Calculated properties

* tetragonal MoTa2Si2(100) in #127, 9.8 Å film: HSE (remark: doubtful: it includes the strain energy of another functional's geometry) surface energy 2.60 J/m²
* orthorhombic Ru2TaTi in #65, ruthenium-site nickel (site 1 of 2), 1 in 12: r²SCAN substitution energy 0.55 eV
* Hf2Sn3S9Se in Cm, sheet, 1 layer: r2SCAN+D3(BJ) cleavage energy 0.29 J/m²
* tetragonal Co2BaP4 in #139: SG4 density of states within about 0.4 eV of the Fermi level 0.598 states/eV per atom
* Zn2Ni2Ge, (10-10)-cut slab, about 14 Å thick (on the ordered crystal's own axes), with Co for the outermost Ni: HSE density of states within about 0.2 eV of the Fermi level 0.323 states/eV per atom, spin polarisation near the Fermi level 4.35 %, largest spin moment on one atom 1.819 μB
* rhombohedral ZnSe (zinc(II) selenide) in #160, (11-20) face, 8.0 Å film: r²SCAN surface energy 0.39 J/m² [expt.: ZnSe (F-43m): surface energy 0.6 J/m² ((110) face, fracture energy, fracture experiments)]
* 1T-hafnium diselenide, hafnium-site ruthenium, 11.1% Ru: HSE (remark: doubtful: the run may have ended in a false, metastable or unconverged electronic or spin state) calculated widest gap near the Fermi level 0.453 eV, calculated gap between filled and empty levels 0.000 eV [expt.: undoped HfSe2 (CdI2-type layered hexagonal, P-3m1): band gap 1.22 eV (single crystal, 300 K, optical absorption)]
* tetragonal Ga3RhLa in #107, neutral antisite lanthanum on the gallium sublattice (5-fold site), 25-atom cell, from the pure elements: r²SCAN defect formation energy 1.20 eV